Calculated properties

compound & symmetry & system & method & remark & result & experimental value \\
\hline
gallium antimonide (GaSb) & I$\bar{4}$m2 & - & PET-MAD-S 1.6 (machine-learned potential) & - & lowest zone-center optical phonon frequency (negative if imaginary) 75.03 cm⁻¹ & - \\
Al3InN4 & Pm-3m & at 9 GPa & LDA & doubtful & direction-averaged hole mass m$_h$ (harmonic mean) 0.403 m_0 & - \\
copper oxide (CuO) & P4$_2$/mmc & (001) in-plane biaxial strain of -2.25% & PBEsol & - & electronic DOS in a window of about ±0.2 eV centered on the Fermi energy 0.566 states/eV per atom; avg. Fermi velocity v$_F$ 2.955 10⁵ m/s & - \\
Ga$_2$In$_2$N$_3$As & P3m1 & under 2 GPa & optB88-vdW & doubtful: the k-mesh, or the interpolation on it, may be too coarse & electronic DOS in a window of about ±0.2 eV centered on the Fermi energy 0.196 states/eV per atom & - \\
tungsten molybdenum oxide (WMoO$_6$) & Pmm2 & - & PBEsol & doubtful: it includes the strain energy of another functional's geometry & E$_f$ -2.06 eV atom⁻¹ & - \\
GaS & - & sheet, +0.8% uniaxial strain along a shortest lattice vector & SevenNet-l3i5+D3(BJ) (machine-learned potential) & - & strain energy per atom 0.320 meV atom⁻¹; σ$_{2D}$ (uniaxial, tensile positive) 0.457 N/m & - \\
scandium aluminum oxide (ScAl$_3$O$_6$) & Cm & - & PBE0 & - & calculated minimum vertical band gap 7.082 eV & - \\
InCu3O2 & Cmme & - & PBEsol & - & unit-cell parameter a 5.952 angstrom; lattice constant b 6.132 angstrom; c-axis lattice parameter 9.778 angstrom; ρ 6.281 g/cm³; average nearest-neighbor distance ⟨d$_{NN}$⟩ 1.905 angstrom & - \\
thallium telluride (Tl$_2$Te$_5$) & I4/m & (110) in-plane biaxial strain of -1.6% & PBEsol & - & calculated band-gap energy 0.00 eV & - \\
GeZrSi2O8 & I-4m2 & - & PBE & - & volume 10.5 Å³ per atom & - \\
Na$_6$ZnSn$_2$ intermetallic & C2/m & (010) in-plane biaxial strain of -1.6% & PBEsol & - & electronic DOS in a window of about ±0.2 eV centered on the Fermi energy 0.096 states/eV per atom & - \\
gallium aluminum arsenide (Ga$_6$AlAs$_7$) & R3m & -1.5% uniaxial deformation along [1$\bar{1}$00] & PBEsol & - & direction-averaged hole mass m$_h$ (harmonic mean) 0.087 m_0; strain energy per atom 1.891 meV atom⁻¹; applied uniaxial stress (σ > 0 for tension) -1.685 GPa & - \\
rock-salt BaS & Fm-3m & +1% uniaxial strain along [001] & PBE & - & static relative permittivity 15.3 & unstrained BaS (Fm-3m): static permittivity = 11.3 \\
TiCo$_3$ intermetallic & I4/mmm & - & PBEsol & - & c-axis Drude plasma frequency 4.484 eV; direction-averaged ρλ 7.181 10⁻¹⁶ Ω m²; ρ$_{0λ}$ within the basal plane 7.136 10⁻¹⁶ Ω m²; (ρλ)_c 7.273 10⁻¹⁶ Ω m² & - \\
gold scandium fluoride (AuScF$_4$) & Cmmm & - & B3LYP & - & calculated minimum vertical band gap 3.038 eV & - \\
Ga$_8$P$_3$As$_5$ & P2 & -2.25% [100] uniaxial strain, lateral dimensions fixed & HSE06@PBE & - & calculated minimum vertical band gap 1.832 eV & - \\
ZnGePAs & R3m & (0001) in-plane biaxial strain of -1% & PBE & - & calculated band-gap energy 0.00 eV & - \\
niobium bismuth oxide (NbBi$_2$O$_6$) & Pbca & under 10 GPa & PBEsol & - & volume 12.0 Å³ per atom & NbBi2O6 (Pbca) at ambient pressure: volume = 13.63 Å³/atom (295 K, diffraction) \\
Ag$_5$CuSn$_2$ intermetallic & Pmm2 & - & r2SCAN & - & volume 18.1 Å³ per atom & - \\
mercury manganese sulfide (HgMnS$_2$) & Cm & - & mBJ & - & maximum local spin moment 4.304 μ_B & - \\
zinc copper tin oxide (ZnCu$_2$SnO$_4$) & P4mm & - & rev-vdW-DF2 & - & volume 13.9 Å³ per atom & - \\
BaPd$_2$Bi$_2$ intermetallic & P4/mmm & - & PET-OMat-S (machine-learned potential) & without LO-TO splitting & ω$_{max}$(Γ) 153 cm⁻¹ & - \\
cubic perovskite PbSnO3 & Pm-3m & - & mBJ & - & m$_e$* 0.31 m_0 & - \\
WSnS4 & Imma & -1% biaxial strain in the (001) plane & PBEsol & - & longest S bond length in the first coordination shell 2.625 angstrom; ε$_⊥$ (normal to the (001) plane) 0.646 % & - \\